| Crystal | Space group | Case | Theory | Plasma energy of the free electrons [eV] | observed |
|---|---|---|---|---|---|
| Cd2Ba | Imma | - | r2SCAN+rVV10, from the optical spectrum | 3.04 | - |
| ZrSF | Pmmn | - | r2SCAN+rVV10, from the optical spectrum | 4.18 | - |
| Sc3AsS2 | Immm | - | r2SCAN, from the optical spectrum | 5.30 | - |
| ThSbSe | P4/nmm | - | r2SCAN+rVV10, from the optical spectrum | 4.57 | - |
| LuB2C2 | P4/mbm | - | r2SCAN, from the optical spectrum | 5.31 | - |
| AuPd2Te3Se3 | R3 | - | r2SCAN+rVV10, from the optical spectrum | 5.08 | - |
| ZrTiNi2H6 | Amm2 | - | r2SCAN+rVV10, from the optical spectrum | 3.72 | - |
| BeReZr | Pnma | - | r2SCAN, from the optical spectrum | 3.47 | - |
| Zn5Y | P6/mmm | - | r2SCAN, from the optical spectrum | 5.37 | - |
| Pd2Si | P-62m | wavelength: 633, thickness: 10 | r2SCAN, from the optical spectrum | 4.51 | plasma energy 2.8 eV (Drude fit to optical constants) |
| CaYPd | Pnma | wavelength: 633, thickness: 10 | PBE, from the optical spectrum | 2.05 | - |
| YTe5 | P4/nmm | - | r2SCAN+rVV10, from the optical spectrum | 6.97 | - |
| InPd2Lu2 | P4/mbm | - | r2SCAN, from the optical spectrum | 3.79 | - |
| Nb6PdPt | Pm-3 | - | r2SCAN+rVV10, from the optical spectrum | 2.86 | - |
| SrSb4 | Im-3m | - | r2SCAN+rVV10, from the optical spectrum | 6.79 | - |
| ZrSb2 | P4/nmm | - | r2SCAN+rVV10, from the optical spectrum | 4.20 | - |
| Zr3CTe | Cmcm | - | r2SCAN, from the optical spectrum | 2.56 | - |
| Lu3B2N4 | Immm | - | r2SCAN, from the optical spectrum | 3.14 | - |
| Ir2Rh3Sc | P-3m1 | - | r2SCAN, from the optical spectrum | 5.08 | - |
| MgAu2Sn2 | P-4m2 | - | r2SCAN, from the optical spectrum | 6.23 | - |
| Tl2PdPo2 | Pbam | - | r2SCAN+rVV10, from the optical spectrum | 2.22 | - |
| Cd2Hg2Sr | I4/mmm | - | r2SCAN+rVV10, from the optical spectrum | 6.46 | - |
| Nb9C8 | P-31m | wavelength: 633, thickness: 10 | PBEsol, from the optical spectrum | 3.57 | - |
| NaCl-type indium antimonide | - | - | r2SCAN+rVV10, from the optical spectrum | 7.80 | - |
| ZnPd2Li3Si2 | R3m | - | r2SCAN, from the optical spectrum | 7.22 | - |
| Cu2K2PTe | Pmmn | - | r2SCAN+rVV10, from the optical spectrum | 3.36 | - |
| GaCaN | P4/nmm | - | r2SCAN+rVV10, from the optical spectrum | 4.25 | - |
| Pd2B | P-3m1 | wavelength: 633, thickness: 10 | PBEsol, from the optical spectrum | 6.77 | - |
| Mo6IrSi | Pm-3 | wavelength: 633, thickness: 10 | r2SCAN, from the optical spectrum | 3.80 | - |
| PdCa3 | Cmcm | - | r2SCAN, from the optical spectrum | 2.87 | - |
| NbRaO3 | Pm-3m | - | r2SCAN, from the optical spectrum | 4.55 | - |
| CaPt2Al2 | I4/mmm | - | r2SCAN, from the optical spectrum | 6.04 | - |